Crystal; Symmetry; System; Method; Result; experimental value
rhombohedral Al2Ga4BP7; R3m; zinc-for-aluminum substitution (ZnAl) (site 2 of 2), 1 out of 6; r2SCAN; "lattice constant a 3.770 Å; lattice constant c 65.12 Å; mean distance from the doped site to its 4 nearest neighbours 2.330 Å; change in volume per atom -0.319 %"; -
orthorhombic CuSrO2; -; -; r2SCAN; "lattice constant a 3.595 Å; lattice constant b 16.15 Å; lattice constant c 3.927 Å"; a = 3.574, b = 16.332, c = 3.911 Å (orthorhombic, zigzag Cu-O chains, powder X-ray diffraction, on the paper's own axes)
monoclinic NbLi2O3; C2/m; -; r2SCAN; "lattice constant a 5.215 Å; lattice constant b 8.828 Å; lattice constant c 5.223 Å"; -
MgMn2P2O8F2; P1; -; HSE06; "lattice constant a 5.118 Å; lattice constant b 5.388 Å; lattice constant c 7.428 Å"; -
Ba2LaNbO6; C2/m; Pb substituting for Nb, 1 in 4; r2SCAN; "lattice constant a 10.59 Å; lattice constant b 6.120 Å; lattice constant c 6.200 Å; mean distance from the doped site to its 6 nearest neighbours 2.143 Å; change in volume per atom 1.499 %"; -
cubic antiperovskite SnCa3O; -; bismuth-for-tin substitution (BiSn), 12.5% Bi-doped; r2SCAN; "lattice constant a 4.819 Å; mean distance from the doped site to its 12 nearest neighbours 3.451 Å; change in volume per atom 0.082 %"; -
orthorhombic Au4Si; C2221; tin-for-silicon substitution (SnSi), 1 out of 6; r2SCAN; "lattice constant a 6.127 Å; lattice constant b 7.819 Å; lattice constant c 7.862 Å; mean distance from the doped site to its 8 nearest neighbours 2.748 Å; change in volume per atom 2.728 %"; -
tetragonal Rb2TeBr4I2; I4/m; -; r2SCAN; "lattice constant a 7.789 Å; lattice constant c 11.60 Å"; -
tetragonal Al4NiPt3; P4/mmm; -; r2SCAN; "lattice constant a 5.914 Å; lattice constant c 3.151 Å"; -
monoclinic Bi2GaIn6; C2/m; -; r2SCAN; "lattice constant a 11.15 Å; lattice constant b 5.583 Å; lattice constant c 9.613 Å; density 7.901 g/cm³; mean distance to the nearest neighbour 3.118 Å; β of the conventional cell 124.3 °"; -
monoclinic Pt2VSe4Te2; C2/m; -; r2SCAN+D3(BJ); "lattice constant a 6.670 Å; lattice constant b 11.15 Å; lattice constant c 5.471 Å"; -
rhombohedral TaZr3C2N2; R-3m; -; r2SCAN; "lattice constant a 3.240 Å; lattice constant c 31.77 Å"; -
monoclinic V2Nb2SrO11; Cm; zirconium-for-vanadium substitution (Zr(V)) (site 1 of 2), 1 out of 4; HSE06; "lattice constant a 9.358 Å; lattice constant b 5.654 Å; lattice constant c 9.542 Å; mean distance from the doped site to its 4 nearest neighbours 1.969 Å; change in volume per atom 1.914 %"; -
hexagonal PdIrMg4Ge2; P-6m2; tin-for-germanium substitution (SnGe) (next to 3 Ir), 12.5% Sn-doped; r2SCAN; "lattice constant a 4.363 Å; lattice constant c 8.611 Å; mean distance from the doped site to its 3 nearest neighbours 2.614 Å; change in volume per atom 1.421 %"; -
Au8InSn2; C2/m; -; PBEsol; "lattice constant a 15.26 Å; lattice constant b 4.152 Å; lattice constant c 6.705 Å; density 15.69 g/cm³; mean distance to the nearest neighbour 2.888 Å; β of the conventional cell 106.0 °"; -
orthorhombic AuNa2RbO2; Pnnm; lithium-for-sodium substitution (LiNa), 1 out of 16; r2SCAN; "lattice constant a 5.606 Å; lattice constant b 9.849 Å; lattice constant c 4.027 Å; mean distance from the doped site to its 3 nearest neighbours 2.004 Å; change in volume per atom -1.376 %"; -